{"compound": "FeB-type MnB", "space_group": "Pnma", "method": "DFT (r2SCAN)", "cell volume per atom [Å3/atom]": 8.3, "measured": "volume = 8.59 Å³/atom (300 K, diffraction)"}
{"compound": "orthorhombic Hf2NbN3", "space_group": "Cmcm", "method": "DFT (r2SCAN)", "density [g/cm³]": 11.99, "energy above the convex hull of competing phases [meV atom⁻¹]": 58, "E_coh per atom [eV/atom]": 7.29, "total density of states (TDOS) at E_F [per eV per atom]": 0.29}
{"compound": "monoclinic La2Th6PaS10", "space_group": "C2/m", "method": "hybrid DFT (HSE06)", "theoretical band gap E_g [eV]": 0.00}
{"compound": "Y2GaRhW2O12", "space_group": "P21", "method": "DFT (r2SCAN)", "density [g/cm³]": 7.26, "energy above the convex hull of competing phases [meV atom⁻¹]": 6, "E_coh per atom [eV/atom]": 6.29}
{"compound": "calcite-type vanadium borate", "space_group": "R-3c", "system": "H interstitial (H_i)", "method": "r²SCAN+U", "single-atom hydrogen binding energy in the host [eV]": -1.06, "relaxation volume of one H interstitial [Å³]": 6.4, "change in the cell's net magnetic moment due to a single hydrogen interstitial [μB]": 1}
{"compound": "cubic Ni7Ge", "space_group": "Fm-3m", "method": "DFT (r2SCAN)", "magnetization M [Bohr magnetons per atom]": 0.47}
{"compound": "tetragonal Ta2MoHg", "space_group": "P4/nmm", "method": "DFT-PBEsol", "density [g/cm³]": 15.37, "total density of states (TDOS) at E_F [per eV per atom]": 1.18}
{"compound": "rhombohedral beryllium nitride", "space_group": "R-3c", "method": "DFT (r2SCAN)", "density [g/cm³]": 2.76, "energy above the convex hull of competing phases [meV atom⁻¹]": 230, "E_coh per atom [eV/atom]": 5.18, "measured": "Be3N2 (Ia-3): density = 2.71 g/cm³ (printed as specific gravity)"}
{"compound": "cubic La4NiCd (5 1 1) surface", "space_group": "F-43m", "system": "ISPIN = 1", "method": "DFT (r2SCAN)", "surface energy σ [J/m²]": 0.89}
{"compound": "monoclinic Na7O2(PO4)", "space_group": "Cm", "system": "(1 1 1) surface plane", "method": "DFT-PBEsol", "surface energy σ [J/m²]": 0.37}
{"compound": "tetragonal SrMgSn2O6", "space_group": "P42/nmc", "method": "DFT (r2SCAN)", "magnetization M [Bohr magnetons per atom]": 0.00}
{"compound": "orthorhombic CsZnScTe3", "space_group": "Cmcm", "method": "DFT (r2SCAN)", "theoretical band gap E_g [eV]": 1.30}
{"compound": "tetragonal Zn3GaS4Br", "space_group": "I-4", "method": "DD-RSH-CAM", "theoretical band gap energy E_g from DD-RSH-CAM [eV]": 3.12}
{"compound": "orthorhombic CsLi2NbS4", "space_group": "Ama2", "method": "DFT (r2SCAN)", "density [g/cm³]": 2.65, "energy above the convex hull of competing phases [meV atom⁻¹]": 6, "E_coh per atom [eV/atom]": 4.16}
{"compound": "monoclinic Sr3Hg9TeS11", "space_group": "C2", "method": "r²SCAN+rVV10", "density [g/cm³]": 6.94, "energy above the convex hull of competing phases [meV atom⁻¹]": 19, "E_coh per atom [eV/atom]": 2.82}
{"compound": "monoclinic Se16O31", "space_group": "C2", "method": "r²SCAN+rVV10", "shear modulus of elasticity [GPa]": 15, "E-modulus [GPa]": 39}